First-principles data

Task: estimate the HSE06 result for intermetallic CaNiPd<sub>3</sub>Ga<sub>6</sub> in P-6m2.
Answer: volume 16 Å³/atom

Task: estimate the LDA result for the neutral point defect V<sub>Ti</sub> in titanium manganese telluride TiMnTe<sub>4</sub> in P-3m1 (24-atom cell, μ<sub>i</sub> = μ<sub>i</sub>(pure element)) (remark: doubtful: it includes the strain energy of another functional's geometry).
Answer: formation enthalpy 3.5 eV

Experiment gives Ba2LaNbO6 (C2/m) a volume of 15.61 Å³/atom (300 K, diffraction).
Task: estimate the HSE06 result for the barium lanthanum niobium oxide Ba<sub>2</sub>LaNbO<sub>6</sub> in C2/m.
Answer: volume 16 Å³/atom

Q: What does r2SCAN give for Si substituting for Ge (next to 5 Ge, 2 Mo and 3 W) in WMo4Ge10 in Fmmm (1 in 30)?
A: The DOS within ~0.4 eV of E<sub>F</sub> is 0.203 states/eV per atom.

Task: estimate the HSE06 result for the neutral point defect Zr<sub>Ru</sub> in intermetallic Zr<sub>2</sub>RuZn<sub>3</sub> in R-3m (24-atom cell, μ<sub>i</sub> = μ<sub>i</sub>(pure element)) (remark: doubtful: it includes the strain energy of another functional's geometry).
Answer: formation enthalpy 1.3 eV

Task: estimate the HSE06 result for the neutral point defect V<sub>Zn</sub> in intermetallic LaZnGa<sub>3</sub> in P-1 (30 atoms per supercell).
Answer: DOS within ~0.4 eV of E<sub>F</sub> 0.253 states/eV per atom

Task: estimate the PET-MAD-S 1.6+D3(BJ) (machine-learned potential) result for Cs<sub>3</sub>ClBr<sub>2</sub> in P-3m1.
Answer: Hill shear modulus 5.70 GPa, Young's modulus E in the Hill approximation 14.92 GPa, C<sub>11</sub> 20.62 GPa, C<sub>12</sub> 7.09 GPa, C<sub>13</sub> 11.21 GPa and C<sub>33</sub> 16.06 GPa

Q: What does r²SCAN+rVV10 give for the (001) surface of ScVO3 in Pnma (7.5 Å film)?
A: The γ<sub>surf</sub> is 1.9 J/m^2.

Q: What does r2SCAN give for the point defect Cr<sub>Ti</sub> (11-fold site) in omega-phase titanium (1/36 substitution)?
A: The ΔE<sub>sub</sub> is 1.2 eV.

Q: What does HSE06 give for Al4PAsSb2 in Cm?
A: The formation energy is -0.4 eV/atom.

Q: What does PBEsol+DMFT give for the neutral point defect In<sub>Cr</sub> in indium chromium oxide InCrO<sub>3</sub> in R-3 (40 atoms per supercell)?
A: The largest paramagnetic-state d-shell local moment at long times is 2.931 μ_B and the largest instantaneous d-shell moment m<sub>inst</sub> is 3.065 μ_B.

Q: What does PBEsol give for the titanium zinc germanide Ti<sub>4</sub>ZnGe<sub>7</sub> in I-4m2?
A: The DOS within ~0.4 eV of E<sub>F</sub> is 0.392 states/eV per atom, the Hill shear modulus is 86.40 GPa, the Young's modulus E in the Hill approximation is 209.7 GPa, the C<sub>11</sub> is 229.4 GPa, the C<sub>12</sub> is 104.3 GPa and the C<sub>13</sub> is 61.18 GPa.

Task: estimate the HSE12 result for an ultrathin sheet of hafnium zirconium sulfide HfZr<sub>3</sub>S<sub>8</sub> in R-3m (3L).
Answer: calculated energy gap 2.1 eV

Task: estimate the r2SCAN result for the neutral point defect V<sub>Mo</sub> in Chevrel-phase NaMo<sub>6</sub>Se<sub>8</sub> (30 atoms per supercell).
Answer: mean outward NN displacement Δr around the defect -0.036 Å and maximum host-atom displacement Δr<sub>max</sub> 0.432 Å

Task: estimate the HSE06 result for a TiPo(11-20) slab in P6<sub>3</sub>/mmc (thickness t = 3.7 Å).
Answer: work function Φ 3.7 eV

Q: What does r2SCAN give for V6CrOs4Ru in Imm2?
A: The density is 12.72 g/cc, the average nearest-neighbour interatomic distance is 2.546 Å, the a is 4.210 Å, the cell parameter along the b axis is 5.977 Å, the lattice parameter c is 12.66 Å and the mean interatomic distance between ruthenium and its 8 nearest neighbouring atoms is 2.611 Å.

Q: What does r2SCAN give for the point defect Cd<sub>Mg</sub> in intermetallic Mg<sub>2</sub>Rh in I4/mcm (1/16 substitution)?
A: The DOS within ~0.4 eV of E<sub>F</sub> is 0.384 states/eV per atom.

Q: What does r2SCAN give for the point defect In<sub>Zn</sub> in intermetallic Ba<sub>4</sub>Mg<sub>3</sub>Zn in P4/mmm (1/4 substitution)?
A: The DOS within ~0.4 eV of E<sub>F</sub> is 0.886 states/eV per atom.

Task: estimate the LDA result for the beryllium mercury selenide Be<sub>3</sub>HgSe<sub>4</sub> in P-43m.
Answer: volume 19 Å³/atom

Q: What does PBEsol give for an intermetallic TiCo<sub>2</sub>Sn(110) slab in P4/mmm (thickness t = 8.7 Å)?
A: The DOS within ~0.2 eV of E<sub>F</sub> is 0.813 states/eV per atom and the spin polarization near the Fermi level is 4.35 %.

Q: What does HSE06 give for the point defect Se<sub>P</sub> (6-fold site) in magnesium vanadium phosphide MgV<sub>6</sub>P<sub>4</sub> in P-6m2 (1/12 substitution)?
A: The DOS within ~0.4 eV of E<sub>F</sub> is 0.559 states/eV per atom.

Q: What does HSE06@PBE give for a KCNS(010) slab in Pbcm (thickness t = 6.6 Å)?
A: The VBM depth below vacuum is 6.9 eV.

Task: estimate the SevenNet-0 (machine-learned potential) result for MgAg2GeO4 in I-4.
Answer: C<sub>44</sub> 9.64 GPa and ν<sub>VRH</sub> 0.449

Task: estimate the BEEF-vdW result for an intermetallic PdNiCu<sub>4</sub>(101) slab in P4/mmm (thickness t = 10.2 Å).
Answer: work function Φ 4.8 eV